Calculated properties

compound & symmetry & case & theory & bulk modulus [GPa] & experimental value \\
\hline
MnGeO$_{4}$ & No. 65 & - & MACE-MPA-0 (machine-learned potential) & 181 & - \\
InGa3AlSb5 & Imm2 & - & SevenNet-0 (machine-learned potential) & 41 & - \\
SnS & No. 194 & - & rev-vdW-DF2 & 50 & SnS (Pnma): bulk modulus 36.6 GPa (synchrotron powder XRD under pressure) \\
MoCo3 & Pm-3m & on the lattice of NbCo3 & DFT-PBEsol & 242 & - \\
Cd2SnGeO6 & R3 & - & SevenNet-l3i5 (machine-learned potential) & 152 & - \\
Sr2NbSnO6 & P4/mmm & - & MACE-MPA-0 (machine-learned potential) & 130 & - \\
PtTe$_{2}$ & No. 205 & - & DFT-PBEsol & 109 & - \\
MgCdZn$_{2}$Se$_{4}$ & No. 6 & - & PET-OMAD-S+D3(BJ) (machine-learned potential) & 58 & - \\
Ge$_{2}$Si & No. 12 & - & PET-OMAD-S (machine-learned potential) & 71 & - \\
Ti$_{2}$HfC$_{3}$ & No. 139 & - & DFT-PBEsol & 257 & - \\
PbMgO$_{2}$ & No. 129 & - & DFT-PBE & 38 & - \\
zinc-blende GaAs & - & - & DFT (LDA) & 76 & bulk modulus 75.5 GPa (zincblende, 300 K) \\
Pb₂HfNbO₆ & Fm-3m, No. 225 & - & MACE-MPA-0 (machine-learned potential) & 163 & - \\
CdGe$_{2}$Br$_{6}$ & No. 164 & - & DFT (LDA) & 24 & - \\
Mo$_{2}$Co$_{3}$Pd$_{3}$ & No. 47 & - & MACE-MPA-0 (machine-learned potential) & 216 & - \\
RbPF6 & R-3 & - & DFT-PBEsol & 13 & - \\